Relaxed structures from a DFT study of Pd on Si's site in Si2CN4 (Aea2)

They can include metastable forms and reference structures, such as a clean host or a free molecule. Learned potentials proposed many of the starting structures, and made any amorphous part.

A periodic cell (C12N48PdSi23, charge -1, net moment 1 μB), relaxed in HSE06 with forces of up to 0.12 eV/Å left:
84
Lattice="10.9346 0 0 5.4673 -6.963 -7.2743 5.4673 6.963 -7.2743" pbc="T T T"
C 16.358 0.025 -14.342
C 10.89 -0.143 -13.763
N 10.964 0.953 -13.27
N 13.729 -1.193 -11.923
N 19.306 -1.194 -11.912
C 19.103 -0.01 -11.91
N 18.877 1.166 -11.857
C 13.661 0.003 -11.832
N 13.596 1.191 -11.682
Si 7.654 -4.093 -9.718
Si 13.15 -4.146 -9.726
Si 10.428 -2.809 -9.738
Si 15.847 -2.735 -9.727
Si 11.477 2.837 -9.725
Si 16.953 2.874 -9.722
Si 14.209 4.148 -9.714
Si 8.751 4.177 -9.728
N 10.783 -1.169 -9.511
N 16.009 -1.061 -9.532
C 10.931 0.022 -9.509
C 16.325 0.09 -9.507
N 11.073 1.212 -9.449
N 16.628 1.249 -9.434
N 17.129 -3.588 -9.053
N 11.641 -3.772 -8.978
N 8.937 -3.205 -8.983
N 14.351 -3.178 -8.983
N 7.526 3.236 -8.963
N 12.992 3.178 -8.961
N 10.262 3.817 -8.968
N 15.726 3.812 -8.961
Pd 5.91 -4.61 -7.38
Si 11.467 -4.125 -7.298
Si 8.735 -2.865 -7.299
Si 14.201 -2.832 -7.299
Si 7.684 2.792 -7.307
Si 13.133 2.807 -7.289
Si 15.892 4.121 -7.276
Si 10.402 4.161 -7.289
N 11.041 -5.749 -7.066
N 8.312 -1.227 -7.083
N 13.735 -1.21 -7.07
C 8.198 -0.035 -7.116
C 13.603 -0.021 -7.075
N 8.089 1.163 -7.105
N 13.455 1.171 -7.032
N 5.363 5.709 -6.979
N 10.735 5.799 -7.023
N 12.983 -3.816 -6.551
N 10.29 -3.111 -6.556
N 6.161 3.098 -6.554
N 8.888 3.774 -6.551
N 7.685 -3.942 -6.533
N 15.673 -3.149 -6.546
N 11.627 3.208 -6.538
N 14.37 3.747 -6.546
Si 7.704 -4.179 -4.861
Si 13.147 -4.146 -4.87
Si 4.957 -2.857 -4.901
Si 10.411 -2.779 -4.873
Si 6.009 2.779 -4.871
Si 11.46 2.862 -4.857
Si 14.219 4.137 -4.882
Si 8.716 4.162 -4.883
N 5.277 -1.204 -4.612
N 10.754 -1.139 -4.606
C 5.454 -0.023 -4.614
C 10.902 0.05 -4.63
N 5.622 1.168 -4.554
N 11.044 1.241 -4.601
N 6.2 -3.752 -4.108
N 11.644 -3.726 -4.12
N 3.446 -3.208 -4.108
N 8.912 -3.163 -4.111
N 7.528 3.152 -4.133
N 13.008 3.161 -4.142
N 4.804 3.782 -4.139
N 10.245 3.86 -4.143
N 8.345 -1.19 -2.168
N 2.926 -1.133 -2.247
C 2.653 0.033 -2.189
C 8.198 -0.002 -2.198
N 8.05 1.188 -2.173
N 2.357 1.198 -2.08

A periodic cell (C12N48PdSi23, charge +2), relaxed in r2SCAN with forces of up to 0.19 eV/Å left:
84
Lattice="10.9346 0 0 5.4673 -6.963 -7.2743 5.4673 6.963 -7.2743" pbc="T T T"
C 16.377 0.027 -14.31
C 10.936 -0.146 -13.899
N 10.961 1 -13.449
N 13.737 -1.231 -11.871
N 19.273 -1.194 -11.913
C 19.111 0.005 -11.91
N 18.941 1.198 -11.854
C 13.651 -0.03 -11.831
N 13.549 1.168 -11.73
Si 15.815 -2.713 -9.758
Si 13.129 -4.185 -9.732
Si 7.676 -4.132 -9.737
Si 10.431 -2.781 -9.748
Si 11.462 2.842 -9.701
Si 16.984 2.87 -9.742
Si 14.213 4.128 -9.696
Si 8.765 4.214 -9.73
C 16.389 0.068 -9.486
N 16.729 1.216 -9.465
N 10.713 -1.155 -9.432
N 16.028 -1.085 -9.437
C 10.891 0.04 -9.445
N 11.055 1.233 -9.387
N 11.642 -3.738 -8.975
N 17.149 -3.528 -9.04
N 14.381 -3.252 -8.98
N 8.934 -3.238 -8.994
N 12.983 3.172 -8.957
N 7.535 3.272 -8.977
N 15.726 3.739 -8.966
N 10.271 3.868 -8.968
Pd 6.008 -4.503 -7.377
Si 11.473 -4.131 -7.302
Si 8.741 -2.818 -7.329
Si 14.222 -2.846 -7.312
Si 7.699 2.808 -7.323
Si 13.129 2.8 -7.288
Si 15.885 4.044 -7.297
Si 10.408 4.176 -7.276
N 11.067 -5.741 -7.052
N 8.248 -1.23 -7.107
N 13.881 -1.216 -7.066
C 8.183 -0.023 -7.143
C 13.676 -0.025 -7.066
N 8.104 1.178 -7.139
N 13.459 1.159 -7.02
N 5.377 5.693 -7.043
N 10.738 5.8 -6.961
N 12.989 -3.779 -6.552
N 10.251 -3.144 -6.555
N 6.175 3.105 -6.552
N 8.888 3.778 -6.554
N 7.695 -3.937 -6.52
N 15.733 -3.175 -6.539
N 11.627 3.193 -6.542
N 14.375 3.743 -6.544
Si 13.157 -4.125 -4.869
Si 4.988 -2.834 -4.857
Si 10.398 -2.787 -4.868
Si 6.006 2.786 -4.864
Si 11.46 2.841 -4.866
Si 8.72 4.128 -4.886
Si 14.221 4.148 -4.878
Si 7.699 -4.188 -4.806
N 5.371 -1.209 -4.626
N 10.732 -1.151 -4.636
C 5.468 -0.009 -4.623
C 10.894 0.042 -4.625
N 5.551 1.193 -4.554
N 11.048 1.236 -4.545
N 6.184 -3.791 -4.1
N 11.643 -3.731 -4.135
N 8.9 -3.169 -4.101
N 3.443 -3.141 -4.125
N 7.537 3.117 -4.133
N 13.02 3.128 -4.14
N 4.818 3.824 -4.148
N 10.258 3.859 -4.144
N 2.912 -1.074 -2.215
C 8.208 -0.023 -2.15
N 8.457 -1.2 -2.105
C 2.54 0.054 -2.073
N 7.968 1.159 -2.118
N 2.145 1.21 -1.882

A periodic cell (C12N48PdSi23, charge -1, net moment 1 μB), relaxed in DD-RSH-CAM with forces of up to 0.12 eV/Å left:
84
Lattice="10.9346 0 0 5.4673 -6.963 -7.2743 5.4673 6.963 -7.2743" pbc="T T T"
C 16.366 0.021 -14.362
C 10.884 -0.171 -13.805
N 10.989 0.92 -13.338
N 13.763 -1.18 -11.947
N 19.341 -1.178 -11.941
C 13.664 0.007 -11.861
C 19.121 -0.004 -11.939
N 18.881 1.162 -11.895
N 13.574 1.188 -11.724
Si 7.652 -4.082 -9.706
Si 13.15 -4.143 -9.713
Si 10.427 -2.81 -9.725
Si 15.845 -2.738 -9.718
Si 11.468 2.837 -9.714
Si 16.952 2.859 -9.709
Si 14.209 4.146 -9.698
Si 8.741 4.183 -9.711
N 15.997 -1.061 -9.558
N 10.759 -1.161 -9.53
C 10.931 0.019 -9.526
C 16.339 0.076 -9.528
N 11.099 1.199 -9.47
N 16.674 1.219 -9.46
N 11.65 -3.753 -8.958
N 17.135 -3.564 -9.033
N 8.944 -3.216 -8.964
N 14.362 -3.196 -8.959
N 12.971 3.206 -8.943
N 7.509 3.258 -8.941
N 10.242 3.798 -8.949
N 15.708 3.761 -8.938
Pd 5.916 -4.576 -7.378
Si 11.465 -4.126 -7.286
Si 8.742 -2.852 -7.287
Si 14.195 -2.825 -7.282
Si 7.683 2.799 -7.294
Si 13.119 2.807 -7.28
Si 15.88 4.093 -7.26
Si 10.398 4.16 -7.278
N 11.077 -5.765 -7.088
N 8.369 -1.2 -7.104
N 13.758 -1.192 -7.097
C 8.218 -0.021 -7.134
C 13.593 -0.016 -7.102
N 8.077 1.166 -7.126
N 13.414 1.164 -7.066
N 5.315 5.683 -6.997
N 10.718 5.805 -7.047
N 7.66 -3.876 -6.508
N 12.967 -3.787 -6.531
N 15.643 -3.167 -6.513
N 10.28 -3.14 -6.533
N 6.169 3.109 -6.532
N 11.627 3.224 -6.518
N 14.368 3.711 -6.522
N 8.894 3.762 -6.531
Si 7.698 -4.165 -4.851
Si 13.148 -4.143 -4.859
Si 4.946 -2.852 -4.883
Si 10.412 -2.787 -4.858
Si 6.007 2.778 -4.856
Si 14.217 4.139 -4.872
Si 8.712 4.162 -4.87
Si 11.457 2.857 -4.845
N 5.264 -1.195 -4.62
N 10.74 -1.138 -4.625
C 5.461 -0.024 -4.621
C 10.913 0.041 -4.646
N 5.655 1.155 -4.566
N 11.083 1.221 -4.62
N 6.193 -3.744 -4.093
N 11.65 -3.72 -4.099
N 3.441 -3.211 -4.083
N 8.92 -3.18 -4.088
N 7.512 3.179 -4.11
N 12.993 3.192 -4.12
N 4.789 3.757 -4.117
N 10.229 3.829 -4.122
N 2.948 -1.111 -2.253
N 8.383 -1.177 -2.19
C 2.651 0.042 -2.193
C 8.208 0 -2.215
N 8.036 1.181 -2.195
N 2.331 1.197 -2.086

A periodic cell (C12N48PdSi23, charge +2), relaxed in r2SCAN with forces of up to 0.15 eV/Å left:
84
Lattice="10.9346 0 0 5.4673 -6.963 -7.2743 5.4673 6.963 -7.2743" pbc="T T T"
C 16.375 0.019 -14.317
C 10.897 -0.134 -13.903
N 13.748 -1.224 -11.852
N 19.281 -1.2 -11.904
C 19.096 -0.005 -11.9
C 13.66 -0.022 -11.836
N 13.565 1.178 -11.757
N 18.902 1.183 -11.841
Si 15.828 -2.723 -9.759
Si 13.141 -4.171 -9.731
Si 7.68 -4.149 -9.737
Si 10.434 -2.791 -9.741
Si 11.468 2.836 -9.708
Si 16.968 2.883 -9.733
Si 14.206 4.144 -9.701
Si 8.762 4.186 -9.732
C 10.9 0.03 -9.458
C 16.399 0.069 -9.479
N 10.733 -1.166 -9.429
N 16.109 -1.103 -9.438
N 11.057 1.223 -9.415
N 16.667 1.237 -9.449
N 17.15 -3.555 -9.053
N 11.644 -3.756 -8.976
N 8.927 -3.237 -8.994
N 14.377 -3.217 -8.979
N 12.99 3.169 -8.965
N 7.529 3.257 -8.971
N 10.267 3.845 -8.971
N 15.724 3.783 -8.966
Pd 5.987 -4.477 -7.362
Si 11.479 -4.142 -7.305
Si 8.753 -2.818 -7.329
Si 14.206 -2.829 -7.309
Si 7.696 2.802 -7.317
Si 13.128 2.811 -7.295
Si 15.884 4.058 -7.29
Si 10.407 4.167 -7.284
N 8.261 -1.235 -7.09
C 8.187 -0.029 -7.136
C 13.667 -0.012 -7.057
N 8.099 1.171 -7.138
N 11.071 -5.749 -7.046
N 13.852 -1.206 -7.047
N 13.467 1.174 -7.02
N 5.389 5.694 -7.019
N 10.732 5.792 -6.978
N 10.259 -3.158 -6.553
N 6.174 3.109 -6.551
N 8.889 3.778 -6.55
N 7.699 -3.93 -6.529
N 12.993 -3.788 -6.55
N 15.728 -3.125 -6.541
N 11.627 3.193 -6.541
N 14.368 3.753 -6.544
N 5.407 -5.938 -6.205
Si 13.146 -4.139 -4.867
Si 10.399 -2.788 -4.868
Si 6.011 2.792 -4.862
Si 11.464 2.838 -4.867
Si 8.725 4.136 -4.881
Si 14.222 4.144 -4.875
Si 7.705 -4.177 -4.814
Si 4.974 -2.828 -4.848
N 5.328 -1.202 -4.589
N 10.733 -1.153 -4.64
C 5.465 -0.006 -4.601
C 10.897 0.039 -4.63
N 5.588 1.193 -4.544
N 11.054 1.233 -4.55
N 6.186 -3.788 -4.11
N 11.637 -3.733 -4.129
N 3.438 -3.173 -4.123
N 8.901 -3.159 -4.103
N 7.539 3.131 -4.131
N 13.019 3.129 -4.139
N 4.815 3.816 -4.14
N 10.261 3.848 -4.146
N 2.915 -1.111 -2.234
C 8.209 -0.01 -2.155
N 8.398 -1.197 -2.105
C 2.576 0.028 -2.102
N 8.031 1.182 -2.127
N 2.213 1.19 -1.914

A periodic cell (C12N48PdSi23, charge +2), relaxed in HSE06 with forces of up to 0.13 eV/Å left:
84
Lattice="10.9346 0 0 5.4673 -6.963 -7.2743 5.4673 6.963 -7.2743" pbc="T T T"
C 16.381 0.027 -14.318
C 10.903 -0.153 -13.978
N 13.711 -1.228 -11.895
N 19.275 -1.186 -11.928
C 19.124 0.011 -11.916
N 18.971 1.203 -11.863
C 13.654 -0.029 -11.848
N 13.586 1.17 -11.752
Si 15.799 -2.711 -9.759
Si 13.122 -4.188 -9.719
Si 7.677 -4.136 -9.733
Si 10.424 -2.782 -9.733
Si 11.466 2.839 -9.691
Si 16.993 2.854 -9.734
Si 14.222 4.135 -9.689
Si 8.758 4.216 -9.72
C 16.407 0.056 -9.491
N 16.797 1.184 -9.478
N 10.674 -1.148 -9.432
N 16.001 -1.081 -9.45
C 10.888 0.038 -9.441
N 11.09 1.22 -9.391
N 11.64 -3.73 -8.961
N 17.151 -3.505 -9.017
N 14.385 -3.267 -8.964
N 8.925 -3.245 -8.979
N 12.982 3.197 -8.95
N 7.532 3.281 -8.958
N 15.722 3.699 -8.954
N 10.263 3.854 -8.968
Pd 5.998 -4.457 -7.374
Si 11.468 -4.132 -7.292
Si 8.741 -2.811 -7.319
Si 14.202 -2.835 -7.305
Si 7.707 2.806 -7.308
Si 13.126 2.807 -7.284
Si 15.885 4.016 -7.289
Si 10.411 4.177 -7.278
N 11.075 -5.745 -7.055
N 8.234 -1.232 -7.103
N 13.895 -1.202 -7.081
C 8.177 -0.026 -7.141
C 13.683 -0.015 -7.078
N 8.107 1.171 -7.144
N 5.389 5.672 -7.062
N 13.467 1.164 -7.041
N 10.742 5.802 -6.985
N 7.679 -3.928 -6.513
N 12.983 -3.77 -6.536
N 10.239 -3.159 -6.539
N 15.725 -3.174 -6.531
N 6.183 3.101 -6.538
N 11.628 3.201 -6.534
N 14.374 3.741 -6.535
N 8.898 3.777 -6.543
N 5.426 -5.951 -6.304
Si 13.159 -4.123 -4.858
Si 10.404 -2.785 -4.857
Si 5.999 2.787 -4.853
Si 11.456 2.838 -4.864
Si 8.708 4.129 -4.879
Si 14.216 4.153 -4.873
Si 7.707 -4.189 -4.79
Si 4.987 -2.827 -4.842
N 5.388 -1.209 -4.623
N 10.76 -1.152 -4.643
C 5.474 -0.01 -4.618
C 10.905 0.04 -4.629
N 5.55 1.189 -4.559
N 11.047 1.233 -4.554
N 6.18 -3.804 -4.099
N 11.642 -3.739 -4.123
N 8.902 -3.162 -4.094
N 3.446 -3.14 -4.114
N 7.526 3.123 -4.117
N 13.006 3.147 -4.127
N 4.807 3.819 -4.132
N 10.246 3.846 -4.137
N 2.915 -1.067 -2.219
N 8.517 -1.185 -2.093
C 8.224 -0.022 -2.144
C 2.537 0.055 -2.083
N 7.942 1.148 -2.131
N 2.135 1.209 -1.903

A periodic cell (C12N48PdSi23, charge +1, atomic moments summing to 0.7 μB), relaxed in HSE06 with forces of up to 0.10 eV/Å left:
84
Lattice="10.9346 0 0 5.4673 -6.963 -7.2743 5.4673 6.963 -7.2743" pbc="T T T"
C 16.381 0.014 -14.324
C 10.85 -0.123 -13.908
N 13.714 -1.224 -11.938
N 19.288 -1.199 -11.906
C 13.654 -0.027 -11.863
C 19.109 -0.005 -11.902
N 18.918 1.18 -11.851
N 13.585 1.169 -11.738
Si 15.809 -2.677 -9.761
Si 13.149 -4.177 -9.725
Si 7.684 -4.134 -9.743
Si 10.439 -2.803 -9.739
Si 11.466 2.826 -9.704
Si 16.973 2.891 -9.729
Si 14.199 4.134 -9.705
Si 8.762 4.215 -9.73
N 10.738 -1.17 -9.461
N 16.006 -1.044 -9.502
C 10.895 0.023 -9.468
C 16.372 0.104 -9.492
N 11.037 1.216 -9.419
N 16.72 1.245 -9.432
N 11.651 -3.762 -8.973
N 17.164 -3.49 -9.021
N 8.932 -3.242 -8.991
N 14.391 -3.232 -8.971
N 12.99 3.152 -8.96
N 7.529 3.292 -8.964
N 15.721 3.785 -8.962
N 10.27 3.852 -8.976
Pd 5.978 -4.508 -7.38
Si 11.475 -4.141 -7.301
Si 8.744 -2.827 -7.324
Si 14.214 -2.846 -7.3
Si 7.701 2.807 -7.319
Si 13.136 2.788 -7.288
Si 15.885 4.065 -7.283
Si 10.416 4.164 -7.286
C 8.185 -0.027 -7.155
N 8.093 1.17 -7.156
N 11.063 -5.757 -7.069
N 8.269 -1.23 -7.117
C 13.67 -0.031 -7.056
N 13.848 -1.222 -7.048
N 13.477 1.154 -7.021
N 5.349 5.698 -6.993
N 10.75 5.789 -6.983
N 6.18 3.112 -6.552
N 8.906 3.763 -6.551
N 7.663 -3.922 -6.531
N 12.992 -3.804 -6.546
N 10.251 -3.162 -6.55
N 15.735 -3.154 -6.543
N 11.633 3.189 -6.543
N 14.372 3.741 -6.544
N 5.362 -5.93 -6.219
Si 13.153 -4.14 -4.863
Si 4.982 -2.842 -4.862
Si 10.402 -2.787 -4.871
Si 6.011 2.783 -4.868
Si 11.461 2.836 -4.87
Si 8.717 4.133 -4.89
Si 14.221 4.142 -4.88
Si 7.703 -4.194 -4.816
N 10.741 -1.148 -4.656
N 5.346 -1.213 -4.605
C 5.475 -0.02 -4.619
C 10.888 0.044 -4.637
N 5.592 1.177 -4.575
N 11.027 1.238 -4.56
N 6.187 -3.796 -4.104
N 11.643 -3.726 -4.125
N 3.447 -3.166 -4.117
N 8.903 -3.173 -4.108
N 7.535 3.131 -4.127
N 13.016 3.129 -4.142
N 4.811 3.797 -4.138
N 10.258 3.852 -4.14
N 2.918 -1.065 -2.242
C 8.193 -0.021 -2.179
N 8.044 1.172 -2.151
N 8.347 -1.211 -2.149
C 2.534 0.056 -2.104
N 2.121 1.204 -1.923

A periodic cell (C12N48PdSi23), relaxed in HSE06 with forces of up to 0.10 eV/Å left:
84
Lattice="10.9346 0 0 5.4673 -6.963 -7.2743 5.4673 6.963 -7.2743" pbc="T T T"
C 16.386 0.004 -14.326
C 10.894 -0.127 -13.839
N 10.979 0.988 -13.356
N 13.701 -1.216 -11.974
N 19.319 -1.196 -11.895
C 13.656 -0.02 -11.874
C 19.12 -0.006 -11.899
N 18.904 1.177 -11.856
N 13.609 1.175 -11.727
Si 13.168 -4.167 -9.722
Si 7.633 -4.082 -9.713
Si 10.444 -2.83 -9.736
Si 15.841 -2.68 -9.741
Si 11.463 2.815 -9.7
Si 16.957 2.892 -9.724
Si 14.187 4.132 -9.71
Si 8.756 4.229 -9.727
N 15.898 -0.999 -9.585
N 10.771 -1.19 -9.478
C 10.913 0.004 -9.478
C 16.305 0.127 -9.522
N 11.044 1.2 -9.421
N 16.692 1.26 -9.415
N 11.659 -3.786 -8.974
N 17.162 -3.449 -9.027
N 8.953 -3.253 -8.99
N 14.381 -3.205 -8.97
N 12.986 3.145 -8.953
N 7.519 3.304 -8.967
N 10.263 3.837 -8.973
N 15.71 3.807 -8.965
Pd 5.97 -4.538 -7.385
Si 11.47 -4.145 -7.299
Si 14.219 -2.852 -7.299
Si 8.728 -2.837 -7.337
Si 7.691 2.813 -7.324
Si 13.14 2.785 -7.279
Si 10.415 4.15 -7.284
Si 15.883 4.104 -7.282
C 8.191 -0.022 -7.163
N 8.084 1.175 -7.165
N 11.07 -5.767 -7.063
N 8.297 -1.221 -7.122
N 13.85 -1.226 -7.017
C 13.677 -0.036 -7.042
N 13.491 1.151 -7.019
N 5.329 5.718 -7.012
N 10.757 5.777 -6.992
N 10.242 -3.169 -6.553
N 6.173 3.12 -6.557
N 8.903 3.758 -6.551
N 7.627 -3.904 -6.533
N 12.985 -3.802 -6.543
N 15.723 -3.203 -6.535
N 11.631 3.179 -6.538
N 14.37 3.742 -6.539
Si 13.146 -4.138 -4.859
Si 4.977 -2.861 -4.87
Si 10.391 -2.791 -4.877
Si 6.02 2.781 -4.876
Si 11.459 2.846 -4.855
Si 8.722 4.141 -4.888
Si 14.223 4.133 -4.872
Si 7.69 -4.201 -4.829
N 10.726 -1.148 -4.661
N 5.332 -1.222 -4.626
C 5.487 -0.032 -4.636
C 10.883 0.043 -4.641
N 5.634 1.162 -4.59
N 11.031 1.235 -4.57
N 6.188 -3.793 -4.091
N 11.636 -3.721 -4.124
N 3.442 -3.168 -4.113
N 8.893 -3.176 -4.114
N 7.538 3.137 -4.126
N 13.014 3.136 -4.135
N 4.813 3.776 -4.137
N 10.254 3.863 -4.141
N 8.29 -1.216 -2.184
N 2.942 -1.052 -2.241
C 8.19 -0.02 -2.198
N 8.089 1.179 -2.157
C 2.553 0.074 -2.1
N 2.136 1.216 -1.92

A periodic cell (C12N48PdSi23, charge -1, atomic moments summing to 0.8 μB), relaxed in HSE06 with forces of up to 0.15 eV/Å left:
84
Lattice="10.9346 0 0 5.4673 -6.963 -7.2743 5.4673 6.963 -7.2743" pbc="T T T"
C 16.361 0.021 -14.335
C 10.895 -0.153 -13.791
N 10.981 0.946 -13.299
N 13.684 -1.202 -11.966
N 19.327 -1.197 -11.907
C 19.119 -0.01 -11.907
N 18.887 1.169 -11.857
C 13.647 -0.004 -11.843
N 13.609 1.186 -11.668
Si 13.158 -4.154 -9.724
Si 7.63 -4.079 -9.707
Si 10.43 -2.827 -9.733
Si 15.833 -2.7 -9.735
Si 11.475 2.826 -9.717
Si 16.964 2.885 -9.722
Si 14.203 4.136 -9.709
Si 8.763 4.208 -9.729
N 15.921 -1.015 -9.575
N 10.774 -1.184 -9.503
C 10.922 0.01 -9.498
C 16.32 0.114 -9.518
N 11.06 1.204 -9.437
N 16.704 1.25 -9.418
N 11.647 -3.785 -8.978
N 17.13 -3.51 -9.048
N 8.944 -3.237 -8.979
N 14.351 -3.176 -8.982
N 12.99 3.161 -8.954
N 7.525 3.288 -8.96
N 10.268 3.824 -8.968
N 15.719 3.797 -8.959
Pd 5.914 -4.598 -7.408
Si 11.469 -4.127 -7.297
Si 8.737 -2.868 -7.299
Si 14.207 -2.845 -7.295
Si 7.691 2.801 -7.316
Si 13.133 2.796 -7.281
Si 15.891 4.107 -7.276
Si 10.407 4.158 -7.286
N 11.038 -5.749 -7.068
N 8.316 -1.226 -7.114
N 13.757 -1.221 -7.051
C 8.208 -0.03 -7.149
C 13.613 -0.031 -7.06
N 8.104 1.172 -7.144
N 13.454 1.163 -7.017
N 5.355 5.698 -7.009
N 10.742 5.792 -7.006
N 10.294 -3.111 -6.556
N 6.168 3.096 -6.555
N 8.894 3.77 -6.552
N 7.693 -3.931 -6.517
N 12.985 -3.822 -6.547
N 15.675 -3.176 -6.54
N 11.628 3.203 -6.534
N 14.371 3.737 -6.541
Si 7.709 -4.186 -4.855
Si 13.152 -4.143 -4.864
Si 4.969 -2.871 -4.9
Si 10.409 -2.777 -4.872
Si 6.013 2.772 -4.872
Si 14.224 4.13 -4.877
Si 8.708 4.159 -4.888
Si 11.455 2.867 -4.85
N 5.31 -1.221 -4.626
N 10.746 -1.135 -4.614
C 5.471 -0.035 -4.625
C 10.892 0.057 -4.625
N 5.623 1.161 -4.564
N 11.026 1.252 -4.582
N 6.202 -3.77 -4.1
N 11.646 -3.72 -4.12
N 3.45 -3.197 -4.105
N 8.914 -3.166 -4.106
N 7.531 3.14 -4.131
N 13.008 3.156 -4.136
N 4.809 3.773 -4.136
N 10.24 3.878 -4.147
N 2.976 -1.081 -2.266
N 8.316 -1.206 -2.172
C 8.2 -0.011 -2.194
C 2.609 0.059 -2.162
N 8.081 1.187 -2.163
N 2.217 1.203 -2.015

A periodic cell (C12N48PdSi23, charge -2, atomic moments summing to 1.7 μB), relaxed in HSE06:
84
Lattice="10.9346 0 0 5.4673 -6.963 -7.2743 5.4673 6.963 -7.2743" pbc="T T T"
C 16.369 0.04 -14.362
C 10.818 -0.205 -13.704
N 10.727 0.842 -13.13
N 13.771 -1.147 -11.957
N 19.37 -1.183 -11.91
C 19.097 -0.011 -11.911
N 18.776 1.145 -11.856
C 13.658 0.047 -11.833
N 13.553 1.231 -11.653
Si 7.675 -4.14 -9.752
Si 13.17 -4.108 -9.718
Si 10.418 -2.809 -9.729
Si 15.906 -2.824 -9.715
Si 16.943 2.83 -9.726
Si 11.491 2.851 -9.725
Si 8.736 4.125 -9.709
Si 14.231 4.167 -9.702
N 10.761 -1.161 -9.526
N 16.197 -1.161 -9.479
C 10.944 0.027 -9.52
C 16.387 0.02 -9.498
N 11.122 1.215 -9.453
N 16.567 1.211 -9.468
N 17.105 -3.816 -9.146
N 11.655 -3.746 -8.972
N 8.924 -3.207 -8.982
N 14.374 -3.155 -8.972
N 7.521 3.16 -8.958
N 12.996 3.213 -8.956
N 10.256 3.789 -8.957
N 15.737 3.785 -8.96
Pd 5.832 -4.668 -7.277
Si 11.485 -4.101 -7.294
Si 8.726 -2.886 -7.29
Si 14.218 -2.78 -7.285
Si 7.695 2.776 -7.292
Si 13.148 2.844 -7.285
Si 15.929 4.129 -7.282
Si 10.4 4.168 -7.292
N 13.6 -1.183 -7.163
N 11.061 -5.732 -7.081
N 8.334 -1.23 -7.091
C 8.235 -0.036 -7.097
C 13.557 0.014 -7.111
N 8.148 1.168 -7.056
N 10.739 5.811 -7.053
N 13.491 1.215 -7.015
N 5.48 5.686 -7.03
N 10.302 -3.1 -6.555
N 8.885 3.793 -6.553
N 14.392 3.785 -6.561
N 7.673 -3.908 -6.505
N 13.006 -3.804 -6.547
N 15.678 -2.967 -6.511
N 6.169 3.071 -6.548
N 11.638 3.237 -6.541
Si 13.14 -4.156 -4.869
Si 7.695 -4.128 -4.859
Si 4.931 -2.804 -4.869
Si 10.416 -2.767 -4.87
Si 6.036 2.791 -4.86
Si 11.481 2.886 -4.856
Si 14.248 4.147 -4.894
Si 8.733 4.198 -4.885
N 10.776 -1.13 -4.607
C 10.928 0.062 -4.645
N 11.071 1.255 -4.638
C 5.452 -0.002 -4.507
N 5.723 1.173 -4.528
N 5.18 -1.165 -4.417
N 13.037 3.18 -4.176
N 10.254 3.876 -4.154
N 6.197 -3.7 -4.095
N 11.638 -3.726 -4.117
N 3.44 -3.259 -4.082
N 8.919 -3.132 -4.098
N 7.542 3.206 -4.123
N 4.817 3.775 -4.131
C 2.751 -0.017 -2.26
N 2.633 1.176 -2.287
N 2.871 -1.215 -2.194
C 8.23 0.026 -2.195
N 8.06 1.216 -2.196
N 8.392 -1.165 -2.145

A periodic cell (C12N48PdSi23, charge -3, atomic moments summing to 0.9 μB), relaxed in HSE06 with forces of up to 0.12 eV/Å left:
84
Lattice="10.9346 0 0 5.4673 -6.963 -7.2743 5.4673 6.963 -7.2743" pbc="T T T"
C 16.379 0.052 -14.375
C 10.86 -0.225 -13.698
N 10.746 0.754 -13.015
N 19.351 -1.185 -11.915
N 13.817 -1.13 -11.936
C 19.098 -0.009 -11.927
N 18.781 1.149 -11.878
C 13.656 0.063 -11.822
N 13.516 1.242 -11.647
Si 7.689 -4.198 -9.761
Si 13.178 -4.088 -9.711
Si 15.942 -2.901 -9.684
Si 10.403 -2.803 -9.724
Si 16.93 2.781 -9.725
Si 11.478 2.87 -9.741
Si 8.711 4.106 -9.69
Si 14.234 4.169 -9.71
N 16.335 -1.241 -9.465
N 10.704 -1.143 -9.538
C 10.924 0.04 -9.534
C 16.439 -0.049 -9.5
N 11.136 1.223 -9.465
N 16.542 1.156 -9.494
N 17.098 -3.969 -9.181
N 11.661 -3.719 -8.969
N 8.916 -3.231 -8.98
N 14.389 -3.151 -8.964
N 7.511 3.108 -8.951
N 12.977 3.249 -8.959
N 15.728 3.742 -8.96
N 10.237 3.778 -8.944
Pd 5.865 -4.94 -7.357
N 13.403 -1.155 -7.35
Si 11.503 -4.079 -7.29
Si 8.714 -2.917 -7.283
Si 14.213 -2.701 -7.281
Si 7.691 2.762 -7.276
Si 13.142 2.861 -7.292
Si 15.936 4.137 -7.289
Si 10.388 4.175 -7.287
C 13.452 0.034 -7.208
N 11.102 -5.725 -7.095
N 8.361 -1.236 -7.107
C 8.246 -0.046 -7.083
N 5.503 5.687 -7.086
N 10.723 5.825 -7.067
N 8.152 1.16 -7.014
N 13.484 1.232 -7.03
N 10.307 -3.101 -6.554
N 14.392 3.796 -6.569
N 7.659 -3.917 -6.516
N 13.018 -3.769 -6.541
N 15.628 -2.665 -6.474
N 6.165 3.065 -6.541
N 11.636 3.258 -6.537
N 8.876 3.797 -6.543
Si 7.654 -4.116 -4.887
Si 13.142 -4.147 -4.871
Si 10.406 -2.783 -4.866
Si 4.9 -2.72 -4.859
Si 6.035 2.799 -4.852
Si 11.488 2.88 -4.852
Si 14.247 4.149 -4.9
Si 8.745 4.209 -4.87
C 10.939 0.045 -4.659
N 11.088 1.236 -4.689
N 10.784 -1.147 -4.591
N 5.74 1.18 -4.524
C 5.45 0.017 -4.387
N 5.172 -1.133 -4.188
N 13.045 3.176 -4.184
N 11.626 -3.752 -4.114
N 6.169 -3.665 -4.106
N 3.425 -3.256 -4.061
N 8.902 -3.135 -4.103
N 7.54 3.227 -4.116
N 4.815 3.783 -4.129
N 10.257 3.853 -4.141
N 2.776 1.139 -2.418
C 2.782 -0.052 -2.285
C 8.246 0.037 -2.199
N 8.033 1.22 -2.209
N 2.803 -1.251 -2.127
N 8.447 -1.148 -2.148
